D022 VAl3 by rev-vdW-DF2 -> magnetic moment per atom 0.00 μB/atom
tetragonal GdAg2 (I4/mmm) by optB88-vdW (remark: in its own antiferromagnetic order) -> magnetic moment per atom 0.00 μB/atom
cubic Y3Fe5O12 (Ia-3d) by PBE+D3 -> magnetic moment per atom 0.25 μB/atom [expt.: saturation moment per atom = 0.251 μB (garnet, 0 K)]
C15 YFe2 (Fd-3m) by r2SCANh -> magnetic moment per atom 1.27 μB/atom [expt.: saturation moment per atom = 0.9333 μB]
YBCO (Ba2YCu3O7) by PBE -> magnetic moment per atom 0.00 μB/atom
orthorhombic VAu2 (Cmcm) by PBE+D3 (remark: in its own antiferromagnetic order) -> magnetic moment per atom 0.00 μB/atom
hcp Y by HSE06 -> magnetic moment per atom 0.71 μB/atom
Magnéli phase V5O9 (P-1) by revPBE+D3 -> magnetic moment per atom 0.50 μB/atom
ScOs2 (P63/mmc) by rVV10 -> magnetic moment per atom 0.00 μB/atom
orthorhombic Pb2(VO)3(SeO3)5 (Pnma) by r2SCAN+D4 (remark: in its own antiferromagnetic order) -> magnetic moment per atom 0.00 μB/atom
B27-TiB by r2SCAN+D3 -> magnetic moment per atom 0.00 μB/atom
layered LiVO2 (R-3m) by BLYP (remark: in its own antiferromagnetic order) -> magnetic moment per atom 0.00 μB/atom
cubic Ni2MnGa (Fm-3m) by r2SCAN+D4 -> magnetic moment per atom 1.18 μB/atom [expt.: saturation moment per atom = 1.05 μB]
orthorhombic EuMnO3 by optB88-vdW -> magnetic moment per atom 0.63 μB/atom
orthorhombic Co2SiO4 (Pnma) by HSEsol -> magnetic moment per atom 0.21 μB/atom
tetragonal MnGeP2 (I-42d) by r2SCAN+rVV10 (remark: in its own antiferromagnetic order) -> magnetic moment per atom 0.00 μB/atom
full-Heusler Fe2VSn by vdW-DF2 (remark: in its own antiferromagnetic order) -> magnetic moment per atom 0.00 μB/atom
rock-salt VN (Fm-3m) by vdW-DF3-opt2 -> magnetic moment per atom 0.00 μB/atom
CdI2-type MnI2 by r²SCAN (remark: in its own antiferromagnetic order) -> magnetic moment per atom 0.00 μB/atom
Cu4O3 (I41/amd) by r2SCAN0 (remark: in its own antiferromagnetic order) -> magnetic moment per atom 0.00 μB/atom
inverse spinel MgFe2O4 (Imma) by PBEsol -> magnetic moment per atom 0.03 μB/atom [expt.: MgFe2O4 (spinel, Fd-3m): saturation moment per atom = 0.157 μB (extrapolated to 0 K)]
orthorhombic La3Ni (Pnma) by optB86b-vdW -> magnetic moment per atom 0.00 μB/atom
hexagonal VCo3 (P63/mmc) by HSEsol -> magnetic moment per atom 0.60 μB/atom
cubic Fe3Si (Fm-3m) by r2SCAN0 (remark: in its own antiferromagnetic order) -> magnetic moment per atom 0.00 μB/atom [expt.: saturation moment per atom = 1.27 μB (D0_3, 6.5 K, bulk, prepared at 800 C)]